Computed values

[r²SCAN] Zr₂IrPtCu₂Al₂ [P4̄m2, #115]: density of states within about 0.4 eV of the Fermi energy = 0.467 states/eV per atom
[GAM] Ti₂Ni₂Sn [P4₂/mnm, #136]: density of states within about 0.4 eV of the Fermi energy = 0.697 states/eV per atom
[LDA] Ti₂MoAl₈Ni [P3m1, #156]: density of states within about 0.4 eV of the Fermi energy = 0.608 states/eV per atom
[GGA-PBEsol] YRh₇ [Fm3̄m, #225], Cu_Rh (next to 12 Rh), 1 in 28: density of states within about 0.4 eV of the Fermi energy = 1.018 states/eV per atom
[HSEsol] PtPd4Se8 [R-3m]: density of states within about 0.4 eV of the Fermi energy = 0.245 states/eV per atom
[optB88-vdW] A15 V₃Ni: density of states within about 0.4 eV of the Fermi energy = 1.353 states/eV per atom
[rev-vdW-DF2] PdSn₄ [C2/m, #12], Pt_Pd, 1 in 6: density of states within about 0.4 eV of the Fermi energy = 0.442 states/eV per atom
[EV93] Hf₄Zr₂CoBi₂ [Amm2, #38]: density of states within about 0.4 eV of the Fermi energy = 0.770 states/eV per atom
[r2SCAN-L] TaRh₃ [R3̄m, #166]: density of states within about 0.4 eV of the Fermi energy = 0.673 states/eV per atom
[r²SCAN] VTaCSi [P3̄m1, #164]: density of states within about 0.4 eV of the Fermi energy = 0.404 states/eV per atom
[HSE06] Ta₄AlC₃ MAX phase, Au_Al, 25% Au: density of states within about 0.4 eV of the Fermi energy = 0.272 states/eV per atom
[HSE06] La2MnIr3 [R-3m], neutral Mn vacancy, 24-atom cell: density of states within about 0.4 eV of the Fermi energy = 0.494 states/eV per atom, spin polarization near the Fermi level = 5.17 %, total spin magnetic moment of the cell = 11.46 Bohr magnetons, maximum atom-resolved spin moment = 4.098 Bohr magnetons
[r²SCAN] BaSrPdAl [R3m], neutral Pd vacancy, 28-atom cell: density of states within about 0.4 eV of the Fermi energy = 0.888 states/eV per atom
[MS1] IrRhNi₂Al₄ [P4/mmm, #123]: density of states within about 0.4 eV of the Fermi energy = 0.389 states/eV per atom
[GGA-PBEsol] Ca₂Pt₃ZnSi₄ [P4̄m2, #115], neutral Zn_Si (site 3 of 3), 40-atom cell: density of states within about 0.4 eV of the Fermi energy = 0.384 states/eV per atom
[r²SCAN] PdAu [C2/m, #12]: density of states within about 0.4 eV of the Fermi energy = 0.856 states/eV per atom
[v2-sregTM] MnN [I4/mmm, #139]: density of states within about 0.4 eV of the Fermi energy = 0.422 states/eV per atom, maximum atom-resolved spin moment = 3.119 Bohr magnetons [experimental value: MnN (theta-MnN, tetragonally distorted NaCl type, I4/mmm): ordered moment = 3.3 μB (for Mn, 300 K, neutron powder diffraction)]
[HSE06] Ca₂Cu₄GeAs₃ [P4̄m2, #115], neutral v_As (5-fold site), 30-atom cell: density of states within about 0.4 eV of the Fermi energy = 0.236 states/eV per atom
[r²SCAN] TiV₂MoN₄ [P3m1, #156], neutral Va_Ti, 32-atom cell: density of states within about 0.4 eV of the Fermi energy = 0.418 states/eV per atom
[HISS] alpha-Co₂Si, Cu_Si, 1 in 8: density of states within about 0.4 eV of the Fermi energy = 0.157 states/eV per atom, spin polarization near the Fermi level = 23.15 %, total spin magnetic moment of the cell = 23.53 Bohr magnetons, maximum atom-resolved spin moment = 1.752 Bohr magnetons
[r2SCAN+SOC] Mg₃Pt₂Au [P4/mmm, #123], neutral v_Au, 54-atom cell (remark: doubtful): density of states within about 0.4 eV of the Fermi energy = 0.247 states/eV per atom
[HSE06] AuIn₂Sn₂Sb [R3̄m, #166], neutral Snᵢ, 24-atom cell (remark: doubtful: the cells may differ in a second way, such as a distortion that only some of them made, so their differences needn't come from the stated change): density of states within about 0.4 eV of the Fermi energy = 0.373 states/eV per atom
[r2SCAN+D3(BJ)-ATM] Pd₁₂Ag₃Cu [P4/mmm, #123], neutral v_Pd (site 2 of 5), 32-atom cell: density of states within about 0.4 eV of the Fermi energy = 0.910 states/eV per atom
[r²SCAN] Hf₂WGa₃ [R3̄m, #166]: density of states within about 0.4 eV of the Fermi energy = 0.467 states/eV per atom, modulus of rigidity (Hill average) = 94.43 GPa, Young's modulus (Voigt–Reuss–Hill average) = 236.5 GPa, elastic constant C11 = 263.2 GPa, elastic constant C12 = 93.41 GPa, elastic constant C13 = 107.5 GPa